With PET-OMat-S (machine-learned potential), we obtain for zinc blende copper(I) chloride [F-43m, cubic] a volume per atom of 19.7 Å^3/atom. Measurements on it find a volume of 19.90 Å³/atom (diffraction).
With DFT-PBEsol, we obtain for fcc palladium an elastic constant C44 of 75.87 GPa, a Drude ħω_p (rms average over x, y and z) of 7.465 eV, a directionally averaged resistivity–mean free path product of 4.079 10⁻¹⁶ Ω m², a νH of 0.380, a longitudinal wave velocity of the polycrystalline aggregate of 4.758 km/s and a polycrystalline transverse sound velocity of 2.094 km/s. Experimentally, it has a C44 of 70.77 GPa (single crystal, 220 K), a plasma energy of 5.5 eV, a Poisson's ratio of 0.39 (296 K, annealed), a longitudinal speed of sound of 4.57 km/s (ultrasonic) and a transverse speed of sound of 1900 m/s (fcc).